Calculated properties

| compound | symmetry | case | theory | remark | result | lab value |
|---|---|---|---|---|---|---|
| Pt2CoW | P4/mmm | - | DFT (PBEsol) | not the ground state | density 18.92 g/cm³; mean distance to the nearest neighbour 2.673 Å; lattice constant a 3.780 Å; lattice constant c 3.888 Å; mean distance from the W site to its 12 nearest neighbours 2.698 Å | - |
| LiBaYICl5 | P1 | - | hybrid DFT (HSE06) | - | theoretical smallest direct gap 5.404 eV | - |
| AlInTe2 | I4/mcm | relaxed from I4/mcm | TM | doubtful: it includes the strain energy of another functional's geometry | formation energy -0.35 eV/atom | - |
| Ga2SiSe | Pmm2 | - | DFT (r2SCAN) | - | volume 23.1 Å³/atom | - |
| Ti4GeC2P | P-6m2 | -0.5% uniaxial strain along [11-20] | DFT (r2SCAN) | - | density of states within about 0.2 eV of the Fermi level 0.378 states/eV per atom; energy relative to the unstrained cell 0.287 meV/atom; uniaxial stress, positive in tension -1.396 GPa | - |
| SnLi2MgS4 | I-42m | - | DFT (PBEsol) | - | formation energy -1.05 eV/atom | - |
| GaFeInF6 | C2 | collinear uudd ordering | hybrid DFT (HSE06) | - | theoretical band gap 3.56 eV | - |
| AlInPSb | Pmmm | fixed InGaPSb cell | DFT (PBEsol) | - | mean distance to the nearest neighbour 2.920 Å; mean distance from the Al site to its 14 nearest neighbours 3.220 Å | - |
| Ga3InTe2Se2 | Cm | [010] axis strained uniaxially by -3% | rev-vdW-DF2 | - | volume 28.7 Å³/atom | - |
| CuY2O4 | I4/mmm | fixed Ce2CuO4 cell | DFT (PBEsol) | - | density of states within about 0.2 eV of the Fermi level 0.105 states/eV per atom; shear modulus (Hill average) 47.17 GPa; Young's modulus (Hill average) 124.7 GPa; elastic constant C11 236.1 GPa; elastic constant C12 139.3 GPa; elastic constant C13 28.53 GPa | - |
| Sn2SBr2 | R-3m | - | rev-vdW-DF2 | without LO-TO splitting | highest zone-center phonon frequency 206 cm-1 | - |
| Nb5B6 | Cmmm | - | mBEEF | - | theoretical band gap 0.00 eV | - |
| Y2GaAl4Si | Amm2 | - | SevenNet-l3i5 (machine-learned potential) | doubtful: it relaxed to a cell whose proportions differ from the given one's by over 8% | bulk modulus 82 GPa | - |
| PdAg2Se | Cmcm | - | hybrid DFT (HSE06) | doubtful: it includes the strain energy of another functional's geometry | formation energy -0.26 eV/atom | - |
| Al5FeNi4 | P4/mmm | - | DFT (PBEsol) | - | density of states within about 0.2 eV of the Fermi level 0.500 states/eV per atom | - |
| VNbS4 | C2/m | - | HSEsol | - | net magnetic moment 0.33 μB/atom | - |
| SnCd3Cu2 | Cmmm | - | DFT (r2SCAN) | - | volume 18.7 Å³/atom | - |
| Pd7Ge2Si2 | P3m1 | - | vdW-DF-cx | doubtful: it includes the strain energy of another functional's geometry | formation energy -0.37 eV/atom | - |
| Cu7Ni5 | P3m1 | biaxial ε∥ = -2.4%, (0001) plane | DFT (PBEsol) | - | volume 10.6 Å³/atom | - |
| Pt3Co | I4/mmm | - | hybrid DFT (HSE06) | - | net magnetic moment 0.84 μB/atom | Co0.25Pt0.75 (Pm-3m): saturation moment per atom 0.7 μB |
| C2P4O4Se3 | C2/c | - | rVV10 | doubtful | mean electron effective mass 0.96 m_e | - |
| V3CaO8 | P21/m | - | hybrid DFT (HSE06) | - | theoretical band gap 2.83 eV | - |
| Zn2Pt3V | P4/mmm | - | r2SCAN-L | - | volume 14.5 Å³/atom | - |
| SrMg5P4 | P-3m1 | - | PET-OMat-S (machine-learned potential) | - | volume 21.5 Å³/atom | - |
| SnHfSe2Te2 | P3m1 | pressure: 1.5 GPa | r2SCAN+D3(BJ) | - | change in volume -4.568 % | - |
| InAu2SeS2 | Cc | - | DFT (r2SCAN) | - | mean distance from the Au site to its 4 nearest neighbours 2.584 Å | - |
| Zr2WTi2C5 | R3m | R3m order with 12% unlike pairs | DFT (PBEsol) | - | density of states within about 0.4 eV of the Fermi level 0.236 states/eV per atom; shear modulus (Hill average) 193.8 GPa; Young's modulus (Hill average) 470.6 GPa; energy relative to the R-3m order with 0% unlike pairs 2.115 meV/atom; Poisson's ratio (Hill average) 0.214; longitudinal speed of sound in a polycrystal 8.235 km/s | - |
| Ti2CaSrN4 | P4mm | - | MACE-MPA-0+D3(BJ) (machine-learned potential) | - | elastic constant C11 111.4 GPa; elastic constant C12 177.3 GPa; elastic constant C13 57.53 GPa; elastic constant C33 199.9 GPa; elastic constant C44 39.40 GPa | - |
| Hg2SnPb2Se5 | I4mm | - | TPSS | - | density of states within about 0.2 eV of the Fermi level 0.225 states/eV per atom | - |
| RhCu4Al5 | C2/m | - | DFT (r2SCAN) | - | volume 13.9 Å³/atom | - |
| C6H6N2O2Te | P-1 | at 2 GPa | DFT-LDA | doubtful | hole mass (harmonic mean over directions) 1.830 m_e | - |
| VTlF8 | Amm2 | - | hybrid DFT (HSE06) | - | theoretical smallest direct gap 4.187 eV | - |